Simulation summary

Crystal & Symmetry & System & Theory & Remark & Result & expt. \\
\hline
SnGe$_2$STe$_2$ & P$\bar{3}$m1, trigonal & at 1 GPa & HSE06 & doubtful & electronic density of states near the Fermi level (within about 0.2 eV) 0.015 states/eV per atom & - \\
NbCo$_3$Si$_2$ & P4/mmm, tetragonal & - & MS2 & - & electronic density of states near the Fermi level (within about 0.2 eV) 0.422 states/eV per atom; degree of spin polarisation around E$_F$ 43.15 %; highest spin magnetic moment among all atomic sites 0.673 μB & - \\
GeSi$_6$C & Amm2, orthorhombic & - & r2SCAN & - & lattice parameter a 3.667 Å; unit-cell edge length b 7.397 Å; c lattice constant 10.43 Å; density ρ 2.972 g/cc; average nearest-neighbor distance 2.147 Å; distance from germanium to the closest atom in its first coordination shell 2.294 Å & - \\
Li$_2$PbGeSe$_4$ & I$\bar{4}$2m, tetragonal & - & DD-PBE0 & - & calculated direct gap E$_g$,dir 2.202 eV & - \\
MoWIr6Ge8 & R3 & at 4 GPa & r2SCAN & - & (V − V$_0$)/V$_0$ -2.750 % & - \\
Cs2RbTl3I6 & C2/m & -3.6% biaxial strain in the (001) plane, other dimensions held & PET-OMat-S (machine-learned potential) & - & strain energy per atom 10.22 meV/atom; average in-plane normal stress (+ tensile, − compressive) -0.966 GPa & - \\
CrFCl$_2$ & Immm, orthorhombic & under biaxial strain of +1% in the (001) plane & SCAN & - & magnetic moment 0.8 μB/atom & - \\
KNaSr$_2$Cl$_6$ & R3, rhombohedral & [11$\bar{2}$0] axis strained uniaxially by +0.75% & HSE06 & - & mean strain normal to the load axis -0.285 % & - \\
MnCu$_5$As & P4/mmm, tetragonal & at 20 GPa & PBEsol+DMFT & - & calculated band gap 0.0 eV & - \\
TiMoCo$_3$Pt$_3$ & P$\bar{4}$m2, tetragonal & under biaxial strain of -1.5% in the (001) plane & PET-OMat-S (machine-learned potential) & - & mean atomic volume 14 Å^3/atom & - \\
Zr$_2$VAu & P4/mmm, tetragonal & - & RPA@r2SCAN & - & formation enthalpy -0.2 eV atom⁻¹ & - \\
manganese aluminum & Pm$\bar{3}$m, cubic & under biaxial strain of +1% in the (110) plane, other dimensions fixed & LDA & - & electronic density of states near the Fermi level (within about 0.2 eV) 1.222 states/eV per atom; average Fermi velocity 2.281 10⁵ m/s; degree of spin polarisation around E$_F$ -73.39 %; highest spin magnetic moment among all atomic sites 1.904 μB & unstrained MnAl (τ, P4/mmm): ordered moment = 1.94 μB (for Mn) \\
TiWIrCu & Pm, monoclinic & - & r2SCAN & - & average first-shell bond length around the Ir site 2.765 Å & - \\
TaNb$_2$Si$_6$ & P1, triclinic & - & r2SCAN+rVV10 & - & mean atomic volume 14 Å^3/atom & - \\
TiPdSi2 & P4/mmm & +1% biaxial strain in the (001) plane & LDA & - & mean atomic volume 14 Å^3/atom & - \\
LiLa2FeO6 & R-3 & -1.5% uniaxial strain along [0001] & HSE06 & not the ground state & magnetic moment 0.3 μB/atom & - \\
Mg$_2$HgZn$_2$Te$_5$ & I$\bar{4}$m2, tetragonal & - & HSE06 & - & mean atomic volume 32 Å^3/atom & - \\
Nb$_3$Pt$_2$ & P6$_3$/mmc, hexagonal & - & r2SCAN & - & electronic density of states near the Fermi level (within about 0.2 eV) 0.839 states/eV per atom & - \\
SnGe2O6 & P-31m & - & HSE06 & doubtful: it includes the strain energy of another functional's geometry & formation enthalpy -1.7 eV atom⁻¹ & - \\
W$_5$V$_2$ & I4/mmm, tetragonal & lattice parameters set to Nb$_5$V$_2$ values & optB88-vdW & - & electronic density of states near the Fermi level (within about 0.2 eV) 0.583 states/eV per atom & - \\
Ba$_2$ZnS$_3$ & Pnma, orthorhombic & under biaxial strain of +1.6% in the (001) plane & optPBE-vdW & - & calculated direct gap E$_g$,dir 2.037 eV & unstrained Ba2ZnS3 (Pnma): band gap = 3.18 eV (powder, optical absorption spectrum) \\
BaBi$_2$O$_6$ & C2/c, monoclinic & - & r2SCAN & - & direction-averaged hole mass m$_h$ (harmonic mean) 2.016 m_e & - \\
Ti$_6$AlSn & Pmm2, orthorhombic & - & PET-OMAD-S (machine-learned potential) & - & mean atomic volume 17 Å^3/atom & - \\
Ta$_2$Rh$_2$In & I4/mmm, tetragonal & - & r2SCAN+D3(BJ)-ATM & - & mean atomic volume 17 Å^3/atom & - \\
Ca$_3$Fe$_2$O$_5$Br$_2$ & I4/mmm, tetragonal & - & PBEsol & doubtful & mean atomic volume 15 Å^3/atom & - \\
rubidium germanium trichloride & R$\bar{3}$, rhombohedral & - & HSE06 & doubtful: two programs disagree under PBEsol & mean atomic volume 39 Å^3/atom & RbGeCl3 (P21/m): volume = 30.86 Å³/atom (diffraction) \\
Fe$_2$Cr$_3$O$_{12}$ & P2$_1$/c, monoclinic & - & HSE06 & not the ground state & formation enthalpy -1.5 eV atom⁻¹ & - \\
zinc telluride & P6$_4$22, hexagonal & - & r2SCAN & - & formation enthalpy -0.4 eV atom⁻¹ & ZnTe (F-43m): formation enthalpy = -119.2 kJ/mol, or -0.6177 eV/atom (experimental value from handbooks) \\
Nb2W3TiC6 & P4mm & - & r2SCAN & - & mean atomic volume 11 Å^3/atom & - \\
Al$_4$N$_3$P & Cm, monoclinic & - & LDA & - & conduction-band effective mass 0.28 m_e & - \\
NbSbO$_5$ & P4/nmm, tetragonal & - & rSCAN & doubtful: it includes the strain energy of another functional's geometry & formation enthalpy -2.1 eV atom⁻¹ & - \\
Ti$_3$Ru$_4$Ni$_2$Al$_3$ & P3m1, trigonal & - & LDA & - & electronic density of states near the Fermi level (within about 0.4 eV) 0.532 states/eV per atom & - \\